Calculations on a free-standing 2D crystal of MnC₂N₂S₂ with DFT (LDA) yield a largest spin moment on one atom of 1.001 μB.
Calculations on monoclinic NaMnO₂ [P2/c] with DFT-PBEsol yield a largest spin moment on one atom of 3.432 μB. As measured, NaMnO2 (C2/m) has an ordered moment of 2.92 μB (for Mn, neutron powder diffraction).
Calculations on trigonal MgAgFeF₆ [P321] with DFT-r2SCAN yield a largest spin moment on one atom of 4.290 μB.
With DFT-r2SCAN, we obtain for tetragonal Rb₄K₂Mn₂O₅ [P4₂/mnm] a largest spin moment on one atom of 4.220 μB.
With DFT-PBEsol, we obtain for Li2CoCl4 [Cmmm] (+1.5% uniaxial strain along [010], other dimensions held) a largest spin moment on one atom of 2.465 μB, an energy relative to the unstrained cell of 0.584 meV/atom and a uniaxial stress, positive in tension of 0.660 GPa. As measured, unstrained Li2CoCl4 (low temperature orthorhombic, Cmmm) has an ordered moment of 2.19 μB (for Co, 3.5 K, neutron powder diffraction).
With DFT-PBEsol, we obtain for BaNiF4 [Cmc21] a largest spin moment on one atom of 1.683 μB. In experiments on it, the ordered moment is 1.96 μB (for Ni, 4.2 K, powder neutron diffraction).
Calculations on orthorhombic FeOs₂VO₈ [Cmcm] with PBE+U yield a largest spin moment on one atom of 4.170 μB.
With PBE+U, we obtain for rhombohedral SrFe₂As₂O₈ [R3̄] a largest spin moment on one atom of 3.780 μB.
Calculations on cubic KMoIn₂F₆ [Fm3̄m] with DFT-PBEsol yield a largest spin moment on one atom of 2.484 μB.
Calculations on MnPtO3 [R3c] with DFT-PBE yield a largest spin moment on one atom of 4.251 μB.
Calculations on monoclinic Li₅Fe₂Ni₅O₁₂ [C2] with DFT-r2SCAN yield a largest spin moment on one atom of 4.030 μB.
Calculations on monoclinic Ti₃VO₈ [C2/m] ((100) plane strained biaxially by -1.5%) with PW91+U yield a largest spin moment on one atom of 0.958 μB.
With LDA+U, we obtain for monoclinic MnPO₃ [C2/m] a largest spin moment on one atom of 4.475 μB.
Calculations on monoclinic FeCo₂NiB₄ [Pm] (under 4 GPa pressure) with DFT (LDA) yield a largest spin moment on one atom of 0.000 μB.
Calculations on Cd2MnZnTe4 [Cm] (+2% uniaxial strain along [100]) with DFT-PBE yield a largest spin moment on one atom of 4.789 μB, an energy relative to the unstrained cell of 2.088 meV/atom and a uniaxial stress, positive in tension of 0.959 GPa.
Calculations on hexagonal Gd₃RuIr [P6₃/m] with PBE+U yield a largest spin moment on one atom of 6.980 μB.